Calculated properties

| Compound | Symmetry | Case | Theory | Result | measured |
|---|---|---|---|---|---|
| cubic CsPbCl3 | Pm-3m | - | PBEsol+D3(BJ) | volume per atom 34.7 Å³ per atom | volume 35.22 Å³/atom (diffraction) |
| Ag | Fm-3m | - | PBEsol | Poisson's ratio (Hill) 0.364; longitudinal sound speed in the polycrystalline material 3.935 km s⁻¹; transverse sound velocity vt of the polycrystalline aggregate 1.819 km s⁻¹; Debye temperature from elastic constants 239.1 K | Poisson's ratio 0.37 (fcc, annealed), longitudinal speed of sound 3.6 km/s (isotropic), transverse speed of sound 1.59 km/s (293 K, isotropic solid), Debye temperature 215 K (fcc) |
| PdTe2 | P-3m1 | +1% uniaxial strain along [1-100] | PBEsol | lowest zone-center optical phonon frequency (negative if imaginary) 75.90 cm-1 | - |
| Cr2Pr2Nd2As5 | P-3m1 | - | PBE | enthalpy of formation -1.05 eV per atom | - |
| AlGa2SbAs2 | Cm | +2% biaxial strain in the (001) plane, other dimensions held | r2SCAN | mean nearest-neighbour (NN) spacing 2.514 Å; shortest Al nearest-neighbour distance 2.497 Å; longest center-to-vertex distance in the Al coordination polyhedron 2.686 Å | - |
| SnSiGe2 | I-42d | -2% biaxial strain in the (001) plane | PET-MAD-S 1.6 (machine-learned potential) | volume per atom 24.2 Å³ per atom | - |
| CuGaCl4 | Cmmm | - | MACE-MPA-0 (machine-learned potential) | volume per atom 23.3 Å³ per atom | CuGaCl4 (P-42c): volume 24.90 Å³/atom (288 K, diffraction) |
| MgGeO2 | Cmc21 | - | PBE | ρ_calc 4.323 g/cm³; mean nearest-neighbour (NN) spacing 1.944 Å; lattice parameter along the a axis 4.313 Å; b 4.602 Å; length of lattice vector c 9.982 Å; mean Mg-site bond distance (CN = 5) 2.203 Å | - |